Al$_2$MoO$_6$ in P4$_2$/mnm, #136 by the study of doping limits (r2SCAN, against HSE06's band edges) => n-type doping limit below the conduction-band bottom -0.64 eV, p-type doping limit above the valence-band top 1.36 eV
Al6C3N2 in R-3m by r²SCAN => computed band gap 0.00 eV
Bi$_7$Cd$_{16}$ScSb$_8$O$_{48}$ in R3, #146 by r2SCANh => computed band gap with spin-orbit coupling 3.13 eV, density 7.78 g/cm³, energy above competing phases 36 meV/atom
Rh2HfSi in Cmcm by r²SCAN => net moment 0.00 μB per atom
SrRh$_3$Ga$_2$ in P6/mmm, #191 by r²SCAN => energy of formation -0.70 eV per atom
Sr$_4$SnO$_6$ in Cmce, #64 by r²SCAN => volume 15.9 Å³ per atom
cubic STO in Pm$\bar{3}$m, #221 by r²SCAN => density-of-states mass of the electrons 2.33 mₑ, density-of-states mass of the holes 5.22 mₑ, electrons' least distance to the next band, among the states near their edge 0.00 eV, electron mass in the lightest direction 0.69 mₑ, electron mass in the heaviest direction 0.69 mₑ, distance from the electrons' edge to the other spin's 0.00 eV [measured: electron mass 1.5 mₑ (a cyclotron mass, at a low temperature, by quantum oscillations, on electron-doped single crystals)]
ordered CuGa$_{0.5}$Al$_{0.5}$Se$_2$ in I$\bar{4}$, #82, (110)-oriented surface by r²SCAN => surface energy 0.45 J/m²
YPd$_2$Si$_2$ in I4/mmm, #139, (114)-oriented surface by r2SCAN+rVV10 => surface energy 1.76 J/m²
rhombohedral bismuth(III) telluride in R$\bar{3}$m, #166, (0001)-oriented surface by HSE06, as a correction to r2SCAN+rVV10 => ionisation energy by HSE06 5.29 eV, electron affinity by HSE06 4.44 eV [measured: Bi2Te3 (R-3m): ionisation energy 5.3 eV (photoemission threshold), electron affinity 5.2 eV]
antimony(III) telluride (Sb$_2$Te$_3$) in R$\bar{3}$m, #166, Fe atom occupying a Sb lattice site ($\mathrm{Fe_{Sb}}$) by the study of a defect (r2SCAN+rVV10, against HSE06's band edges) => defect's formation energy in mid-gap, under the growth that favours it 0.22 eV, defect's formation energy in mid-gap on its cheapest site, under the growth that favours it 0.22 eV
CaTi$_2$SnO$_6$ in Pmn2$_1$, #31 by r²SCAN => energy of formation -2.91 eV per atom
CaZrGe2O7 in C2 by HSE => computed band gap 6.00 eV
Ag$_3$InGa$_2$Se$_6$ in I$\bar{4}$, #82 by HSE06+D3 => volume 24.9 Å³ per atom
Cs$_2$Pt(BrO$_3$)$_6$ in R$\bar{3}$, #148 by r²SCAN => net moment 0.00 μB per atom
Ba$_3$Ti$_3$O$_8$ in Cmcm, #63, neutral O vacancy ($\mathrm{V_{O}}$) by r²SCAN => change of the net moment by a vacancy 0.02 μB